Task: estimate the DFT (PBEsol) result for the (11-20) surface plane of Cu2GaBi (P-6m2) (6.1 Å film).
Answer: surface energy per unit area 0.85 J m-2

Task: estimate the HSE06 hybrid DFT result for Al2InGa3Sb6 (P31m) (remark: doubtful: it includes the strain energy of another functional's geometry).
Answer: ΔE_mix vs. P3m1 InGaSb2 and P3m1 AlGaSb2 -2.787 meV/atom

Task: estimate the r2SCAN meta-GGA result for the (100) surface plane of CaRuO3 (calcium ruthenium trioxide) (Pnma) (11.1 Å film).
Answer: magnetic moment per atom 0.40 μB/atom

Task: estimate the DFT-LDA result for the (11-20) surface plane of InGaAs2 (P3m1) (4.1 Å film).
Answer: E_vac − E_VBM 5.64 eV

Q: What does PET-OMat-S (machine-learned potential) give for a neutral Ti vacancy defect (VTi) (next to 6 N) in Ti3CN2 (P-3m1) (24-atom cell, from the pure elements)?
A: The defect formation energy is 3.99 eV.

Task: estimate the r²SCAN+rVV10 result for a substitutional Cd impurity at the Al site (CdAl) (site 2 of 2) in Al5GaN6 (P31m) (6.67% Cd).
Answer: largest local magnetic moment (spin contribution) 0.162 μB

Q: What does DFT (PBEsol) give for PtNiGeSi (Pmm2)?
A: The bulk modulus B is 172 GPa.

Task: estimate the DFT (PBE) result for an isolated sheet of Re3Te2Se2Br (P-1) (1 layer) (remark: doubtful: it includes the strain energy of another functional's geometry).
Answer: formation energy per atom -0.30 eV/atom

Task: estimate the PET-OMat-S (machine-learned potential) result for the (110) surface of TaC (F-43m) (10.1 Å film).
Answer: surface energy per unit area 2.02 J m-2
Experimentally, TaC (phase not stated) has a mean surface energy of 1.29 J/m² (1373 K).

Task: estimate the r2SCAN meta-GGA result for a neutral Hf vacancy in HfZrO4 (Cmmm) (24-atom cell) (remark: doubtful).
Answer: total spin magnetic moment of the cell 4 μB

Task: estimate the r2SCAN meta-GGA result for the (11-20) surface plane of CaGaGeH (P3m1) (6.2 Å film).
Answer: E_vac − E_VBM 4.21 eV

Q: What does r2SCAN meta-GGA give for the (11-20) surface of RbCd4As3 (R-3m) (4.5 Å film) (remark: doubtful: it includes the strain energy of another functional's geometry)?
A: The surface energy per unit area is 0.41 J m-2.

Q: What does HSE06@PBE give for Bi substituting for Ge in alpha-cristobalite GeO2 (P41212) (1 in 8)?
A: The theoretical largest gap near E_F is 2.176 eV, the theoretical highest occupied to lowest unoccupied eigenvalue gap is 1.457 eV, the total spin magnetic moment of the cell is 1 μB and the largest local magnetic moment (spin contribution) is 0.178 μB.
Experiment gives undoped GeO2 (rutile, P42/mnm) a band gap of 4.6 eV.

Q: What does DFT (PBEsol) give for the (11-20) surface of Zn2SeS (P3m1) (7.8 Å film)?
A: The surface energy per unit area is 0.39 J m-2.

Q: What does r2SCAN meta-GGA give for Mo substituting for Ti (site 1 of 2) in HfTiSi3Ge (Cm) (1 in 4)?
A: The near-Fermi-level density of states (DOS, window half-width ≈ 0.4 eV) is 0.350 states/eV per atom.

Q: What does r2SCAN meta-GGA give for a neutral O vacancy defect (VO) (site 1 of 3) in CaCdSi2O6 (C2/c) (40-atom cell)?
A: The average outward displacement of the defect's nearest neighbors is -0.216 Å and the maximum host-atom displacement Δr_max is 0.331 Å.

Q: What does DFT (PBEsol) give for a neutral Ga vacancy defect (VGa) in In2GaAs3 (I-4m2) (30-atom cell, from the pure elements) (remark: doubtful: it includes the strain energy of another functional's geometry)?
A: The defect formation energy is 2.93 eV.

Q: What does DFT (PBE) give for the (110) surface plane of TiRhCoAl (P4mm) (4.2 Å film)?
A: The work function Φ is 4.54 eV.

Q: What does DFT (PBEsol) give for the (100) surface of WMoN2 (Pmm2) (7.1 Å film)?
A: The surface energy per unit area is 2.22 J m-2.

Q: What does DFT (PBE) give for B1 rubidium fluoride?
A: The formation energy per atom is -2.69 eV/atom.
Experimentally, it has a formation enthalpy of -558 kJ/mol (298 K, thermochemical tables).

Q: What does HSE06 hybrid DFT give for PbZnSeTe (R3m)?
A: The theoretical E_g (direct) is 1.183 eV.

Q: What does r²SCAN+rVV10 give for an isolated sheet of Pt2SSe3 (P2/m) (1 layer)?
A: The electron affinity is 4.66 eV.

Q: What does HSE06@PBE give for the (110) surface of zinc-blende SnC (F-43m) (3.6 Å film, hydrogen-capped)?
A: The electron affinity is 1.62 eV.

Q: What does DFT (PBE) give for the (010) surface plane of PtNiGe2 (Pmc2_1) (12.1 Å film)?
A: The near-Fermi-level density of states (DOS, window half-width ≈ 0.2 eV) is 0.526 states/eV per atom.

Q: What does r²SCAN+D3(BJ) give for an isolated sheet of In4Se3S (Pm) (1 layer) (remark: doubtful)?
A: The m_h* (harmonic average over directions) is 3.013 m0.

Task: estimate the DFT (PBEsol) result for Hg2MgZn5S4Te4 (P1).
Answer: volume 25.4 Å^3/atom

Task: estimate the PBE+D3(BJ) result for SnCl4 (tetrachlorostannane) (P2/c).
Answer: density 3.180 g cm⁻³, a-axis lattice constant 6.351 Å, cell parameter along the b axis 7.261 Å, c-axis lattice parameter 6.219 Å, conventional-cell β 108.4 ° and mean separation ⟨d⟩ between tin and its 6 closest neighbors 2.495 Å

Task: estimate the optB88-vdW result for NbWSSe3 (P3m1).
Answer: near-Fermi-level density of states (DOS, window half-width ≈ 0.4 eV) 0.415 states/eV per atom

Q: What does DFT (PBE) give for the (11-20) surface plane of WTiC2 (R-3m) (6.1 Å film)?
A: The work function Φ is 4.21 eV.

Q: What does DFT (PBE) give for an isolated sheet of MoW3P4Br4?
A: The theoretical bandgap is 0.32 eV.

Task: estimate the PBE+D3(BJ) result for the (10-10) surface plane of wurtzite zinc telluride (P6_3mc) (14.8 Å film).
Answer: electron affinity 3.16 eV
Measurements on ZnTe (F-43m) find an electron affinity of 3.5 eV (approximate value).

Q: What does HSE06@PBE give for InGaS2 (R3m)?
A: The theoretical largest gap near E_F is 1.715 eV and the theoretical highest occupied to lowest unoccupied eigenvalue gap is 1.715 eV.